Task: estimate the PET-MAD-S 1.6 (machine-learned potential) result for gamma''-NbNi3 (I4/mmm, tetragonal) (+1.5% biaxial strain parallel to (001), zero out-of-plane strain).
Answer: strain energy 7.779 meV/atom and mean in-plane stress σ∥ (positive = tensile) 6.700 GPa

Q: What does TASK give for a two-dimensional crystal of WReSeS3 (uniaxial ε = +2% along the shortest lattice translation) (remark: doubtful)?
A: The vacuum work function is 3.87 eV.

Task: estimate the mBEEF result for alpha-UCdO4 (+3% biaxial strain parallel to (0001)).
Answer: volume per atom 12.9 Å^3/atom
When unstrained UCdO4 (Cmmm) is measured, the volume is 14.09 Å³/atom (diffraction).

Q: What does r2SCAN meta-GGA give for VMoBr6 (R-3, rhombohedral)?
A: The formation energy from the elements is -1.02 eV atom⁻¹.

Task: estimate the DFT (PBEsol) result for CoOF (P41212) (spins parallel).
Answer: net magnetization 0.66 μ_B/atom

Q: What does DFT (PBEsol) give for Ti4Pd3Au (Pm, monoclinic) (with the lattice vectors of Zr4Pd3Au)?
A: The density of states N(E) averaged over approximately EF ± 0.2 eV is 1.330 states/eV per atom.

Task: estimate the SCAN result for SnPtS4 (Imma).
Answer: volume per atom 22.0 Å^3/atom

Q: What does vdW-DF2 give for MnAlGe (I4mm, tetragonal)?
A: The computed direct gap Eg,dir is 0.539 eV.

Task: estimate the SevenNet-0 (machine-learned potential) result for FeRh2Ge (Fm-3m, cubic).
Answer: lowest zone-centre optic mode frequency (negative when imaginary) 49.00 1/cm

Q: What does DFT (PBEsol) give for Ir8Ag (I4/mmm) (remark: without LO-TO splitting)?
A: The ω_max(Γ) is 196 1/cm.

Task: estimate the DFT (PBE) result for La2Fe17B3 (R-3m).
Answer: maximum spin magnetic moment on a single atom 2.650 Bohr magnetons

Task: estimate the DFT-LDA result for Nb2Rh2InSb (I-42d, tetragonal) (remark: doubtful: it includes the strain energy of another functional's geometry).
Answer: formation energy from the elements -0.43 eV atom⁻¹